Simulation summary

MnNi3Al4 (space group P4/mmm), Ge substituting for Al (8-fold site), 12.5% Ge
functional: PBEsol
average DOS within approximately ±0.4 eV of the Fermi level: 0.455 states/eV per atom
spin polarization near the Fermi level: -13.52 %
M_tot per cell: 4.054 Bohr magnetons
largest atomic spin magnetic moment: 2.069 Bohr magnetons

zirconium carbosulfide MAX phase, neutral vacancy on the C sublattice, 32-atom supercell
functional: PBEsol
average DOS within approximately ±0.4 eV of the Fermi level: 0.333 states/eV per atom

NbWAl10 (space group P312, no. 149), Cd substituting for Al (site 1 of 5), x_Cd = 10%
functional: r2SCAN
average DOS within approximately ±0.4 eV of the Fermi level: 0.434 states/eV per atom

Mo12IrRhNi2 (space group Fm-3, no. 202)
functional: PBE
average DOS within approximately ±0.4 eV of the Fermi level: 1.150 states/eV per atom
alloy formation enthalpy from the Pm-3 parent compounds Mo6IrNi and Mo6RhNi: -0.520 meV atom⁻¹

Ga5AsSb4 (space group R3m), Te substituting for Sb (site 1 of 4), 6.25% Te
functional: r2SCAN
average DOS within approximately ±0.4 eV of the Fermi level: 0.089 states/eV per atom

Si2GeC (space group P-4m2, no. 115), neutral vacancy on the C sublattice, 32-atom supercell
functional: GFN1-xTB (tight binding)
average DOS within approximately ±0.4 eV of the Fermi level: 0.266 states/eV per atom

Ga4AlN3P2 (space group Cm, no. 8), Si substituting for N (next to 3 Al and 1 Ga), 1/9 substitution
functional: r2SCAN
average DOS within approximately ±0.4 eV of the Fermi level: 0.105 states/eV per atom

Hf2CoNi3Si4 (space group C222, no. 21)
functional: LDA
average DOS within approximately ±0.4 eV of the Fermi level: 0.594 states/eV per atom
spin polarization near the Fermi level: -1.59 %
largest atomic spin magnetic moment: 0.361 Bohr magnetons

In3P2As (space group P-3m1, no. 164)
functional: LAK
remark: doubtful
average DOS within approximately ±0.4 eV of the Fermi level: 0.405 states/eV per atom

NbSiC2 (space group R3m), neutral O interstitial, 28-atom cell
functional: PBEsol
average DOS within approximately ±0.4 eV of the Fermi level: 0.388 states/eV per atom

HfSnS2Se2, sheet
functional: vdW-DF-C09
remark: doubtful
average DOS within approximately ±0.4 eV of the Fermi level: 0.151 states/eV per atom

Mg2Hg (space group Pnma, no. 62)
functional: PBEsol
average DOS within approximately ±0.4 eV of the Fermi level: 0.329 states/eV per atom

Pd6ZnPb (space group P4/mmm, no. 123)
functional: PBEsol
average DOS within approximately ±0.4 eV of the Fermi level: 0.800 states/eV per atom

NbReSi (space group P31m, no. 157), neutral vacancy on the Si sublattice (9-fold site), 27-atom supercell
functional: optB88-vdW
average DOS within approximately ±0.4 eV of the Fermi level: 0.459 states/eV per atom

Ta2NiSe5 (tantalum nickel selenide), nanosheet
functional: PBEsol
average DOS within approximately ±0.4 eV of the Fermi level: 0.263 states/eV per atom

Hf2TiC3 (space group P-3m1, no. 164)
functional: r²SCAN+rVV10
average DOS within approximately ±0.4 eV of the Fermi level: 0.128 states/eV per atom

Hf2GaSb3 (space group P-4m2, no. 115), neutral vacancy on the Hf sublattice, 24-atom supercell
functional: PBE
average DOS within approximately ±0.4 eV of the Fermi level: 0.430 states/eV per atom

Zr5ScVTe2 (space group Amm2)
functional: LDA
average DOS within approximately ±0.4 eV of the Fermi level: 0.786 states/eV per atom
alloy formation enthalpy from the P-62m parent compounds Zr6VTe2 and Sc6VTe2: 12.57 meV atom⁻¹

NbWS2Se2 (space group Pm, no. 6), As substituting for Se (site 4 of 4), x_As = 25%
functional: LDA
average DOS within approximately ±0.4 eV of the Fermi level: 0.576 states/eV per atom

Ti3NbCN3 (space group R3m)
functional: r2SCAN
average DOS within approximately ±0.4 eV of the Fermi level: 0.373 states/eV per atom

VWN2 (space group Pmm2, no. 25), Sn substituting for W, x_Sn = 25%
functional: revPBE
remark: doubtful: the average over energy may be far from the value at the Fermi level itself, and can even change the other way
average DOS within approximately ±0.4 eV of the Fermi level: 0.401 states/eV per atom

HfTiN (space group Cmmm, no. 65), Nb substituting for Hf, 1/8 substitution
functional: r2SCAN
average DOS within approximately ±0.4 eV of the Fermi level: 0.427 states/eV per atom

PbGe7 (space group P3m1, no. 156)
functional: r2SCAN
average DOS within approximately ±0.4 eV of the Fermi level: 0.111 states/eV per atom

In5P3Bi2 (space group I-4m2, no. 119), Si substituting for In (site 3 of 3), x_Si = 20%
functional: TPSS
average DOS within approximately ±0.4 eV of the Fermi level: 0.129 states/eV per atom

Ru (ruthenium) (space group Cmcm, no. 63)
functional: PBE
average DOS within approximately ±0.4 eV of the Fermi level: 0.850 states/eV per atom
direction-averaged Drude plasma frequency: 8.688 eV
direction-averaged ρλ: 4.630 10⁻¹⁶ Ω m²
experiment: Ru (P63/mmc): product of resistivity and mean free path = 5.06 10⁻¹⁶ Ω m² (film, by Fuchs' model, Fuchs-Sondheimer fit of resistivity against thickness)

Ta4CN (space group P-3m1), neutral N-on-C antisite, 24-atom cell
functional: r2SCAN
average DOS within approximately ±0.4 eV of the Fermi level: 0.368 states/eV per atom

B2NAs (space group C2/m), O substituting for N, under +3% of biaxial strain in the (010) plane (on the ordered crystal's own axes), 25% O
functional: GFN1-xTB (tight binding)
average DOS within approximately ±0.4 eV of the Fermi level: 0.194 states/eV per atom

C11b tungsten disilicide, neutral vacancy on the Si sublattice, 27-atom supercell
functional: LDA
average DOS within approximately ±0.4 eV of the Fermi level: 0.336 states/eV per atom

MoReS2Te2 (space group Imm2, no. 44), As substituting for Te (next to 1 Mo and 2 Re), 1/8 substitution
functional: PBEsol
average DOS within approximately ±0.4 eV of the Fermi level: 0.375 states/eV per atom

Pb3CGe2 (space group F222, no. 22)
functional: PBEsol+D3
average DOS within approximately ±0.4 eV of the Fermi level: 0.270 states/eV per atom

Li2AuGe (space group F-43m, no. 216), neutral vacancy on the Li sublattice (next to 4 Au and 4 Li), 32-atom supercell
functional: r2SCAN
average DOS within approximately ±0.4 eV of the Fermi level: 0.261 states/eV per atom

CaZn4Cu (space group Cmmm, no. 65)
functional: LDA
average DOS within approximately ±0.4 eV of the Fermi level: 0.374 states/eV per atom